We ran DFT (LDA) on WMo3SeTe7 (P3m1) (remark: doubtful: it includes the strain energy of another functional's geometry) and found that its formation energy is -0.23 eV atom⁻¹.

We ran DFT-PBEsol on Si2GeO6 (C2) and found that its formation energy is -2.48 eV atom⁻¹.

When trigonal rhenium vanadium sulfide ReVS4 (P-3m1) is calculated with optB86b-vdW (remark: doubtful: it includes the strain energy of another functional's geometry), the formation energy is -0.74 eV atom⁻¹.

We ran DFT-PBEsol on rhombohedral bismuth ruthenium aluminum oxide Bi2RuAlO6 (R-3) and found that its formation energy is -1.59 eV atom⁻¹.

When rhombohedral titanium manganese oxide TiMn3O6 (R3) is calculated with DFT (LDA) (remark: doubtful: it includes the strain energy of another functional's geometry), the formation energy is -2.32 eV atom⁻¹.

When trigonal Au-Ni-Sn compound AuNiSn2 (P-31m) is calculated with MACE-MPA-0 (machine-learned potential), the formation energy is -0.17 eV atom⁻¹.

When willemite-II Si3N4 (I-43d) is calculated with DFT-PBEsol (remark: doubtful: it includes the strain energy of another functional's geometry), the formation energy is -1.09 eV atom⁻¹. Experimentally, Si3N4 (P63) has a formation enthalpy of -828 kJ/mol (powder, 298.15 K, fluorine combustion calorimetry).

We ran rev-vdW-DF2 on alpha-PbSnF4 (remark: doubtful: it includes the strain energy of another functional's geometry) and found that its formation energy is -2.35 eV atom⁻¹.

We ran DFT (r2SCAN) on tetragonal lead hafnium titanium oxide Pb2HfTiO6 (P4mm) (remark: doubtful: it includes the strain energy of another functional's geometry) and found that its formation energy is -2.74 eV atom⁻¹.

We ran vdW-DF2 on rhombohedral C1 Hf1 N4 Zr4 (R3m) (remark: doubtful: it includes the strain energy of another functional's geometry) and found that its formation energy is -1.71 eV atom⁻¹.

We ran DFT (r2SCAN) on tetragonal nickel cobalt boride NiCoB2 (I-4m2) (remark: doubtful: it includes the strain energy of another functional's geometry) and found that its formation energy is -0.27 eV atom⁻¹.

We ran DFT (r2SCAN) on monoclinic C5 Si4 Sn1 (Cm) and found that its formation energy is -0.08 eV atom⁻¹.

We ran DFT-PBE on a two-dimensional crystal of hafnium molybdenum sulfide HfMoS4 and found that its formation energy is -1.06 eV atom⁻¹.

We ran DFT (r2SCAN) on orthorhombic Ge1 O2 (Pccn) and found that its formation energy is -1.72 eV atom⁻¹. As measured, Ge1 O2 (amorphous) has a formation enthalpy of -539.39 kJ/mol (298 K).

When tetragonal Ta-Pd compound TaPd (P4/nmm) is calculated with DFT-PBE, the formation energy is -0.36 eV atom⁻¹.

We ran DFT (LDA) on orthorhombic Al3 N1 Sb2 (Immm) (remark: doubtful: it includes the strain energy of another functional's geometry) and found that its formation energy is -0.29 eV atom⁻¹.

We ran optB88-vdW on orthorhombic Br3 Ca2 Cl3 Cs2 (Pmm2) (remark: doubtful: it includes the strain energy of another functional's geometry) and found that its formation energy is -2.49 eV atom⁻¹.

When orthorhombic As1 In4 P3 (Amm2) is calculated with AM05, the formation energy is -0.22 eV atom⁻¹.

When tetragonal lead tin titanium oxide Pb2SnTiO6 (P4mm) is calculated with DFT-PBE, the formation energy is -1.81 eV atom⁻¹.

We ran DFT (LDA) on tetragonal barium aluminum silicide BaAl4Si3 (P4/mmm) (remark: doubtful: it includes the strain energy of another functional's geometry) and found that its formation energy is -0.13 eV atom⁻¹.

We ran DFT-PBEsol on MgZn2O3 (P3m1) (P3m1 order with 33% unlike pairs) (remark: doubtful: it includes the strain energy of another functional's geometry) and found that its formation energy is -1.83 eV atom⁻¹.

We ran DFT-PBE on HfZr4Ti3Si8 (Pm) and found that its formation energy is -0.84 eV atom⁻¹.

We ran WC on monoclinic mercury zinc telluride HgZn5Te6 (Cm) (remark: doubtful: it includes the strain energy of another functional's geometry) and found that its formation energy is -0.36 eV atom⁻¹.

When tetragonal Pd-Pt compound PdPt3 (P4/mmm) is calculated with DFT-PBEsol, the formation energy is -0.02 eV atom⁻¹.